We ran r²SCAN on Cs$_{2}$TaNbO$_{6}$ (Pmm2) (-1.2% biaxial strain in the (001) plane) and found that its length of lattice vector a is 3.786 angstrom, its b-axis length is 7.575 angstrom, its c lattice constant is 6.269 angstrom, its ρ$_{calc}$ is 5.871 g/cc, its average nearest-neighbour interatomic distance is 2.110 angstrom and its shortest Nb nearest-neighbour distance is 1.783 angstrom.
We ran PBEsol on GaAlAsSb (Pmm2) and found that its length of lattice vector a is 4.179 angstrom, its b-axis length is 4.179 angstrom, its c lattice constant is 5.912 angstrom, its ρ$_{calc}$ is 4.719 g/cc and its average nearest-neighbour interatomic distance is 2.526 angstrom.
Experimentally, unstrained Te (hexagonal, P3121) has a = 4.457, c = 5.927 Å. Experimentally, unstrained Te (hexagonal-rhombohedral, metallic, P3121) has a density of 6.24 g/cm³. We ran PBE+D3(BJ) on trigonal Te (P3221) (-0.5% uniaxial strain along [1-100]) and found that its length of lattice vector a is 4.300 angstrom, its c lattice constant is 5.980 angstrom, its ρ$_{calc}$ is 6.615 g/cc and its mean lateral strain ε$_{lat}$ is 0.142 %.
We ran PBEsol on LaB$_{3}$C$_{3}$ (R3m) and found that its length of lattice vector a is 6.132 angstrom, its c lattice constant is 6.325 angstrom, its ρ$_{calc}$ is 5.016 g/cc and its average nearest-neighbour interatomic distance is 1.680 angstrom.
We ran r²SCAN on Hg6S2Se3Te (P3m1) (+2% biaxial strain in the (0001) plane) and found that its length of lattice vector a is 4.442 angstrom, its c lattice constant is 21.06 angstrom, its ρ$_{calc}$ is 7.533 g/cc, its average nearest-neighbour interatomic distance is 2.656 angstrom, its shortest Te nearest-neighbour distance is 2.795 angstrom and its largest Te–ligand distance in the first coordination shell is 2.859 angstrom.
When PbIn$_{2}$ZrO$_{6}$ (R32) (at 4.5 GPa) is calculated with r²SCAN, the length of lattice vector a is 5.759 angstrom, the c lattice constant is 13.75 angstrom, the ρ$_{calc}$ is 7.874 g/cc, the average nearest-neighbour interatomic distance is 2.080 angstrom, the shortest Pb nearest-neighbour distance is 2.362 angstrom and the largest Pb–ligand distance in the first coordination shell is 2.362 angstrom.
When Y$_{3}$Rh$_{2}$CoGa$_{8}$ (Immm) is calculated with PBE, the length of lattice vector a is 4.225 angstrom, the b-axis length is 9.641 angstrom and the c lattice constant is 12.41 angstrom.
We ran PBEsol on Ga$_{4}$NPAs$_{2}$ (Amm2) and found that its length of lattice vector a is 3.764 angstrom, its b-axis length is 7.539 angstrom, its c lattice constant is 10.65 angstrom, its ρ$_{calc}$ is 5.204 g/cc and its average nearest-neighbour interatomic distance is 2.194 angstrom.
We ran LDA on Cs$_{4}$WTeO$_{6}$ (P3) and found that its length of lattice vector a is 6.645 angstrom, its c lattice constant is 7.838 angstrom, its ρ$_{calc}$ is 5.203 g/cc and its average nearest-neighbour interatomic distance is 2.208 angstrom.
When Sn3Si5C4Ge4 (P3m1) (at 10 GPa) is calculated with r²SCAN, the length of lattice vector a is 3.537 angstrom, the c lattice constant is 24.05 angstrom, the ρ$_{calc}$ is 5.322 g/cc, the average nearest-neighbour interatomic distance is 2.116 angstrom, the shortest C nearest-neighbour distance is 1.865 angstrom and the largest C–ligand distance in the first coordination shell is 2.166 angstrom.
We ran PBEsol on SiGe$_{3}$O$_{8}$ (C2) (+1% uniaxial strain along [100]) and found that its length of lattice vector a is 7.137 angstrom, its b-axis length is 7.043 angstrom, its c lattice constant is 7.083 angstrom, its ρ$_{calc}$ is 3.488 g/cc, its average nearest-neighbour interatomic distance is 1.700 angstrom and its shortest O nearest-neighbour distance is 1.629 angstrom.
Experiment gives unstrained MnFeAs (P-62m) a = 6.263, c = 3.544 Å (diffraction). When MnFeAs (P$\bar{6}$2m) (-2% biaxial strain in the (0001) plane) is calculated with PBEsol, the length of lattice vector a is 6.081 angstrom, the c lattice constant is 3.469 angstrom, the ρ$_{calc}$ is 8.328 g/cc, the average nearest-neighbour interatomic distance is 2.373 angstrom, the shortest As nearest-neighbour distance is 2.314 angstrom and the largest As–ligand distance in the first coordination shell is 2.528 angstrom.
We ran PBE on Zr3NbC4 (R-3m) and found that its length of lattice vector a is 3.286 angstrom, its c lattice constant is 32.24 angstrom, its ρ$_{calc}$ is 6.849 g/cc, its average nearest-neighbour interatomic distance is 2.312 angstrom, its shortest Nb nearest-neighbour distance is 2.275 angstrom and its largest Nb–ligand distance in the first coordination shell is 2.275 angstrom.
We ran LDA on Tl$_{2}$VCS (P$\bar{6}$m2) (spins ferromagnetic) and found that its length of lattice vector a is 3.422 angstrom, its c lattice constant is 9.236 angstrom, its ρ$_{calc}$ is 8.933 g/cc and its average nearest-neighbour interatomic distance is 2.422 angstrom.
When CrCoAs (P4/nmm) is calculated with LDA, the length of lattice vector a is 3.513 angstrom, the c lattice constant is 5.841 angstrom, the ρ$_{calc}$ is 8.561 g/cc, the average nearest-neighbour interatomic distance is 2.335 angstrom, the shortest As nearest-neighbour distance is 2.325 angstrom and the largest As–ligand distance in the first coordination shell is 2.523 angstrom.
We ran PBE on Ge$_{3}$C (P6$_{3}$mc) and found that its length of lattice vector a is 3.657 angstrom, its c lattice constant is 12.32 angstrom, its ρ$_{calc}$ is 5.353 g/cc, its average nearest-neighbour interatomic distance is 2.145 angstrom, its shortest C nearest-neighbour distance is 2.012 angstrom and its largest C–ligand distance in the first coordination shell is 2.190 angstrom.
We ran PBEsol on MgCo$_{3}$O$_{4}$ (Pmm2) (at 10 GPa) and found that its length of lattice vector a is 3.047 angstrom, its b-axis length is 6.441 angstrom, its c lattice constant is 4.007 angstrom, its ρ$_{calc}$ is 5.598 g/cc, its average nearest-neighbour interatomic distance is 1.842 angstrom and its average of the 4 shortest interatomic distances from the Co site is 1.884 angstrom.
When Ca$_{3}$Hf$_{3}$Cd$_{2}$C$_{2}$ (P$\bar{4}$m2) (+3% biaxial strain in the (001) plane) is calculated with r²SCAN, the length of lattice vector a is 4.813 angstrom, the c lattice constant is 9.494 angstrom, the ρ$_{calc}$ is 6.828 g/cc, the average nearest-neighbour interatomic distance is 2.537 angstrom, the shortest C nearest-neighbour distance is 2.167 angstrom and the largest C–ligand distance in the first coordination shell is 2.580 angstrom.
We ran PBE on Co$_{2}$PtPdSi$_{2}$ (P$\bar{4}$m2) (+3% uniaxial strain along [001]) and found that its length of lattice vector a is 3.875 angstrom, its c lattice constant is 5.623 angstrom, its ρ$_{calc}$ is 9.354 g/cc, its average nearest-neighbour interatomic distance is 2.363 angstrom, its shortest Pd nearest-neighbour distance is 2.504 angstrom and its largest Pd–ligand distance in the first coordination shell is 2.812 angstrom.
When Ti2Nb3N5 (R-3m) is calculated with PBE, the length of lattice vector a is 3.062 angstrom, the c lattice constant is 38.12 angstrom, the ρ$_{calc}$ is 7.155 g/cc, the average nearest-neighbour interatomic distance is 2.158 angstrom, the shortest N nearest-neighbour distance is 2.119 angstrom and the largest N–ligand distance in the first coordination shell is 2.216 angstrom.
Experiment gives unstrained HfO2 (phase not stated) a density of 10.01 g/cm³. We ran PBEsol on polar orthorhombic HfO$_{2}$ (Pca2$_{1}$) (-2% biaxial strain in the (001) plane) and found that its length of lattice vector a is 5.100 angstrom, its b-axis length is 4.898 angstrom, its c lattice constant is 5.090 angstrom, its ρ$_{calc}$ is 10.99 g/cc, its average nearest-neighbour interatomic distance is 2.037 angstrom and its shortest Hf nearest-neighbour distance is 2.007 angstrom.
When Mg$_{2}$CdZnS$_{4}$ (P4mm) (at 1.5 GPa) is calculated with PBEsol, the length of lattice vector a is 3.665 angstrom, the c lattice constant is 10.36 angstrom, the ρ$_{calc}$ is 4.231 g/cc, the average nearest-neighbour interatomic distance is 2.539 angstrom, the shortest Zn nearest-neighbour distance is 2.490 angstrom and the largest Zn–ligand distance in the first coordination shell is 2.592 angstrom.
When Cs$_{2}$SnBrI$_{5}$ (I4mm) is calculated with LDA, the length of lattice vector a is 7.925 angstrom, the c lattice constant is 11.12 angstrom, the ρ$_{calc}$ is 5.227 g/cc and the average nearest-neighbour interatomic distance is 3.039 angstrom.
Measurements on GaN (P63mc) at ambient pressure find a density of 6.095 g/cm³. When GaN (P6$_{3}$/mmc) (at 10 GPa) is calculated with PBEsol, the length of lattice vector a is 3.277 angstrom, the c lattice constant is 4.544 angstrom, the ρ$_{calc}$ is 6.579 g/cc, the average nearest-neighbour interatomic distance is 1.892 angstrom and the minimum distance from Ga to any other atom is 1.892 angstrom.